Computed values

MGGAC predicts that ScWFe in Imma has a net magnetization of 0.29 μ_B/atom.

DFT-LDA predicts that Ti4MoCu3 in P4/mmm (-2.4% uniaxial strain along [100]) has a net magnetization of 0.18 μ_B/atom.

DFT-LDA predicts that MnS2Te in #166 has a net magnetization of 0.48 μ_B/atom.

DFT (PBEsol) gives CoNi5 in #10 (biaxially strained by +1.5% in the (100) plane) a net magnetization of 0.79 μ_B/atom.

DFT (PBEsol) predicts that Co3Mn3Ni4 in #156 has a net magnetization of 0.55 μ_B/atom.

PBEsol+SOC gives CsErS2 in R-3m a net magnetization of 0.71 μ_B/atom.

r2SCAN meta-GGA predicts that URh2Si2 in P4/nmm has a net magnetization of 0.51 μ_B/atom.

As measured, unstrained FeLaO3 (orthorhombic perovskite, Pnma) has a saturation moment per atom of 0.0088 μB (single crystal, in a saturating field, weak ferromagnetic moment of canted antiferromagnet). r2SCAN meta-GGA gives FeLaO3 in #74 (+1.6% (001) biaxial strain, out-of-plane dimension fixed) a net magnetization of 1.00 μ_B/atom.

TASK gives Al6CrHf in #123 a net magnetization of 0.31 μ_B/atom.

r2SCAN meta-GGA predicts that Cd2NiO3 in #164 (spin-parallel state) has a net magnetization of 0.33 μ_B/atom.

r2SCAN meta-GGA predicts that CuHfO3 in R-3 has a net magnetization of 0.20 μ_B/atom.

WC predicts that NaCl-type NpSb has a net magnetization of 1.96 μ_B/atom.

Experiment gives TiFe2Al (phase not stated) a saturation moment per atom of 0.0275 μB (4.2 K). WC gives TiFe2Al in P4/mmm a net magnetization of 0.05 μ_B/atom.

HSE06 hybrid DFT gives Cr2GaN in #194 a net magnetization of 1.42 μ_B/atom.

DFT (PBEsol) gives double perovskite Ba2LuO6Ru (initial space group R-3) (remark: not the ground state) a net magnetization of 0.29 μ_B/atom.

r2SCAN meta-GGA gives GaNiPtRu in #216 (constrained to the RuNiPtAl lattice) a net magnetization of 0.52 μ_B/atom.

PBEsol+SOC gives CaMnPH in P63mc (on the lattice of CaZnPH) a net magnetization of 1.01 μ_B/atom.

HSE06 hybrid DFT gives AlCr2O6Y in #146 (R3-type order, 100% pairs of dissimilar atoms) a net magnetization of 0.60 μ_B/atom.

r2SCAN meta-GGA predicts that C3Ga2Mn5 in #166 has a net magnetization of 1.14 μ_B/atom.

HISS gives FePdNi in I4mm (remark: doubtful: it relaxed to a cell whose proportions differ from the given one's by over 8%) a net magnetization of 1.55 μ_B/atom.

BLYP gives Mo3Pt3Co2 in Pmm2 (+4.5% shear strain between [001] and [100]) a net magnetization of 0.35 μ_B/atom.

In the lab, Co2FeGa (Fm-3m) at ambient pressure shows a saturation moment per atom of 1.292 μB. r2SCAN meta-GGA predicts that L21 Co2FeGa (at 4.5 gigapascals) has a net magnetization of 1.28 μ_B/atom.

HISS predicts that C4H16Cl4FeN2 in #14 has a net magnetization of 0.15 μ_B/atom.

HSE06 hybrid DFT predicts that CrMn2Te6 in #12 has a net magnetization of 0.98 μ_B/atom.

DFT (PBEsol) predicts that Cu3Pd3V2 in #69 has a net magnetization of 0.65 μ_B/atom.

r2SCAN meta-GGA predicts that ordered Fe3Sn0.5Ge0.5 in #123 (constrained to the Fe6GaGe lattice) has a net magnetization of 1.88 μ_B/atom.

DFT (PBEsol) predicts that post-perovskite CaO3Rh has a net magnetization of 0.19 μ_B/atom.

DFT (PBEsol) predicts that AlO6RuSr2 in #225 (biaxially strained by -1% in the (001) plane) (remark: not the ground state) has a net magnetization of 0.24 μ_B/atom.

r2SCAN meta-GGA predicts that Cl2CrH4O2 in #12 (two-up, one-down spin sequence) has a net magnetization of 0.15 μ_B/atom.

r2SCAN50 gives Cs2KTbCl6 in P4/mmm (P4/mmm order with 67% unlike pairs) a net magnetization of 0.60 μ_B/atom.

mBEEF predicts that PuNi5 in P6/mmm has a net magnetization of 0.96 μ_B/atom.

optB88-vdW gives Fe11Si5 in Pm-3m a net magnetization of 0.78 μ_B/atom.